{"formula": "orthorhombic lithium rhodium boride (Li₇Rh₇B₄)", "sg": "No. 65", "xc": "a learned potential, harmonic, on a structure that the potential relaxed and DFT didn't", "lowest Γ-point optical phonon frequency from a machine-learned potential (negative if imaginary) [cm⁻¹]": 74, "highest zone-centre mode wavenumber from an ML force field neglecting LO/TO splitting [cm⁻¹]": 638, "minimum phonon frequency over cell-doubling q-points with a machine-learned interatomic potential (negative values denote imaginary frequencies) [cm⁻¹]": -16, "imaginary soft-mode frequency from an ML potential (most negative value, 0 if none) [cm⁻¹]": -16, "upper limit of the phonon spectrum predicted by an ML potential [cm⁻¹]": 676}
{"formula": "Ba2MgH6", "sg": "P-3m1", "xc": "GW (G0W0@HSE06)", "calculated E_gap [eV]": 5.12}
{"formula": "orthorhombic ReNiBi₂AcO₉", "sg": "No. 33", "xc": "r²SCAN+U", "remark": "the magnetic order is undecided", "magnetization M [μB per atom]": 0.14}
{"formula": "triclinic thallium silver gold sulfide (Tl₂AgAuS₂)", "sg": "No. 2", "xc": "optB86b-vdW", "volumetric mass density [g/cm^3]": 8.41, "energy relative to competing phases [meV atom⁻¹]": 25}
{"formula": "Ag2CuSbS3", "sg": "Cc", "xc": "HSE06", "calculated minimum vertical gap between the valence and conduction bands [eV]": 1.92}
{"formula": "monoclinic zirconium copper zinc phosphide (ZrCu₂Zn₃P₄)", "sg": "No. 10", "xc": "r2SCAN", "modulus of elasticity in shear [GPa]": 46, "elastic modulus [GPa]": 119}
{"formula": "alpha-VSr₂O₄", "lab value": "volume = 13.22 Å³/atom (diffraction)", "xc": "r²SCAN+U", "cell volume per atom [Å^3/atom]": 13.4}
{"formula": "tetragonal intermetallic Zr₂Ir₂Sn", "sg": "No. 127", "xc": "r2SCAN", "energy relative to competing phases [meV atom⁻¹]": 62}
{"formula": "cubic intermetallic Ca₁₂Pt₇", "sg": "No. 204", "xc": "r2SCAN", "magnetization M [μB per atom]": 0.08}
{"formula": "monoclinic CuBa₂O₂Cl₂", "sg": "No. 11", "xc": "r²SCAN+rVV10", "volumetric mass density [g/cm^3]": 4.72, "energy relative to competing phases [meV atom⁻¹]": 89, "cohesive energy of the solid [eV atom⁻¹]": 4.75}
{"formula": "hexagonal Gd₂CBr", "sg": "No. 194", "xc": "r²SCAN+rVV10", "current spin polarization P (maximized over direction) [%]": 0.0, "max. AM spin splitting [eV]": 0.00, "average altermagnetic spin splitting [eV]": 0.000, "E(lowest non-altermagnetic order) − E(lowest altermagnetic order) [meV per magnetic atom]": -11.1}
{"formula": "tetragonal NbLaNaKO₅", "sg": "No. 129", "xc": "r²SCAN+rVV10", "E_f [eV atom⁻¹]": -2.97}